- cubic PtAg [Pm-3m, cubic]: PBEsol volume 15.8 Å³ per atom
- spinel-type lithium molybdate: LDA+U (remark: doubtful) hole mass (harmonic mean over directions) 1.671 m_e
- TiNiSi3 [Cmmm]: PET-OMat-S (machine-learned potential) lowest optical phonon at the zone centre (negative if imaginary) 39.77 cm⁻¹
- tetragonal Sc<sub>8</sub>AsP<sub>3</sub>Sb<sub>4</sub> [I4/mmm, tetragonal]: PBEsol+SOC density of states within about 0.4 eV of the Fermi level 0.171 states/eV per atom
- monoclinic Fe<sub>2</sub>Mn [C2/m, monoclinic], +3% strain along [010], no Poisson relaxation: HSE03 calculated band gap 0.00 eV
- CoPt2Cu2Al [Fmm2], at 3 GPa: EAM (force field) (remark: doubtful: it relaxed to a cell whose proportions differ from the given one's by over 8%) volume 13.1 Å³ per atom
- trigonal Pb<sub>3</sub>SrTa<sub>2</sub>O<sub>9</sub> [P-3m1, trigonal], in the Ba<sub>3</sub>SrTa<sub>2</sub>O<sub>9</sub> lattice: WC calculated band gap 2.42 eV
- trigonal Zr<sub>2</sub>PtS<sub>6</sub> [P-31m, trigonal], +2% (0001) biaxial strain: PET-MAD-S 1.6+D3(BJ) (machine-learned potential) volume 22.4 Å³ per atom
- Y2In4O9 [Cm], +2% biaxial strain in the (001) plane: r²SCAN lattice constant a 14.16 Å, lattice constant b 3.434 Å, lattice constant c 8.303 Å, density 6.579 g/cm³, mean distance to the nearest neighbour 2.168 Å, shortest distance from Y to its first shell of neighbours 2.196 Å
- hexagonal Ni<sub>3</sub>In [P6<sub>3</sub>/mmc, hexagonal]: MACE-MPA-0 (machine-learned potential) elastic constant C44 57.94 GPa, Poisson's ratio (Hill average) 0.333, longitudinal speed of sound in a polycrystal 4.943 km/s, transverse speed of sound in a polycrystal 2.472 km/s, elastic Debye temperature 350.7 K; vs experimental value: Debye temperature 297 K (single crystal, calorimetric, low-temperature specific heat)
- monoclinic AuAgS<sub>4</sub> [P2/c, monoclinic], +1% (001) biaxial strain: r²SCAN calculated smallest direct gap 0.997 eV
- orthorhombic Mg<sub>2</sub>CdY<sub>3</sub>Cu<sub>3</sub> [Amm2, orthorhombic], -1.5% (001) biaxial strain: r²SCAN longest distance from Y to its first shell of neighbours 3.356 Å, strain normal to the (001) plane 1.515 %
- tetragonal AuPbSeF [P4/nmm, tetragonal]: vdW-DF3-opt1 formation energy -0.96 eV per atom
- tetragonal Cs<sub>2</sub>HfF<sub>4</sub>I<sub>2</sub> [I4/mmm, tetragonal]: PBEsol shear modulus (Hill average) 3.23 GPa, Young's modulus (Hill average) 8.85 GPa
- Co2Ni2SnGe [Pmc21]: PBEsol density 9.572 g/cm³, mean distance to the nearest neighbour 2.406 Å, lattice constant a 3.859 Å, lattice constant b 7.425 Å, lattice constant c 5.165 Å, mean distance from the Ge site to its 10 nearest neighbours 2.498 Å
- alpha-germanium selenide [Pnma, orthorhombic], -0.75% axial strain in the [010] direction: GW (G0W0 from r2SCAN) calculated band gap 1.29 eV; vs experimental value: unstrained GeSe (Pnma): band gap 1.13 eV (single crystal, room-temperature absorption)
- stannite Cu<sub>2</sub>HgSiTe<sub>4</sub>, +2% axial strain in the [100] direction: r2SCAN50 calculated band gap 2.89 eV
- tetragonal Ta<sub>2</sub>RuCo [P4/mmm, tetragonal], at a pressure of 12 GPa: LDA magnetic moment 0.00 μB per atom
- orthorhombic MnFe<sub>3</sub> [Pmma, orthorhombic]: PBEsol density 8.580 g/cm³, mean distance to the nearest neighbour 2.385 Å, lattice constant a 3.923 Å, lattice constant b 3.950 Å, lattice constant c 5.556 Å
- Ta4IrRhCo2 [Amm2]: HISS calculated band gap 0.00 eV
- monoclinic AgCu [P2<sub>1</sub>/m, monoclinic], -1.5% axial strain in the [001] direction: r²SCAN lattice constant a 6.907 Å, lattice constant b 2.817 Å, lattice constant c 6.829 Å, density 9.876 g/cm³, mean distance to the nearest neighbour 2.576 Å, shortest distance from Cu to its first shell of neighbours 2.505 Å; vs experimental value: unstrained AgCu (amorphous): density 9.75 g/cm³ (metallic glass)
- tetragonal PtNi<sub>4</sub> [I4/mmm, tetragonal]: LDA lowest optical phonon at the zone centre (negative if imaginary) 103.9 cm⁻¹
- tetragonal ZrTiNi<sub>2</sub>Ge<sub>4</sub> [P4mm, tetragonal]: SevenNet-l3i5 (machine-learned potential) shear modulus (Hill average) 54.81 GPa, Young's modulus (Hill average) 143.6 GPa, elastic constant C11 189.8 GPa, elastic constant C12 98.79 GPa, elastic constant C13 91.63 GPa, elastic constant C33 187.8 GPa
- BeCu2GeS4 [C2]: HSE06 calculated band gap 2.43 eV
- orthorhombic Li<sub>4</sub>NiN<sub>2</sub> [Immm, orthorhombic]: HSE06 (remark: not the ground state) bulk modulus 53 GPa
- ZrNbZn6 [Cmmm], Cmmm order: MACE-MPA-0 (machine-learned potential) bulk modulus 143 GPa
- tetragonal TaMnRh<sub>2</sub> [P4/mmm, tetragonal]: PBEsol formation energy -0.27 eV per atom
- hexagonal Y<sub>8</sub>Pd [P-62m, hexagonal], (0001) plane strained biaxially by -2.4%, remaining dimensions unchanged: r²SCAN density of states within about 0.2 eV of the Fermi level 1.158 states/eV per atom, energy relative to the unstrained cell 11.30 meV/atom, mean in-plane stress, positive in tension -2.718 GPa
- rock-salt ScN [Fm-3m], +0.75% biaxial strain in the (110) plane: PET-OMAD-S (machine-learned potential) volume 11.3 Å³ per atom; vs experimental value: unstrained ScN (Fm-3m): volume 10.94 Å³/atom (diffraction)
- trigonal magnesium orthostannate [P-3m1, trigonal]: PBEsol density 4.563 g/cm³, mean distance to the nearest neighbour 1.982 Å, lattice constant a 6.080 Å, lattice constant c 5.259 Å, mean distance from the Sn site to its 4 nearest neighbours 1.968 Å; vs experimental value: Mg2SnO4 (Fd-3m): density 4.74 g/cm³
- BaLaTi2N5 [P4/mmm], on the lattice of BaLaTi2O5: r²SCAN mean distance to the nearest neighbour 2.118 Å, mean distance from the N site to its 2 nearest neighbours 1.999 Å
- tetragonal Rb<sub>2</sub>CaMgBi<sub>2</sub> [P-4m2, tetragonal]: PET-OMat-S+D3(BJ) (machine-learned potential) volume 38.0 Å³ per atom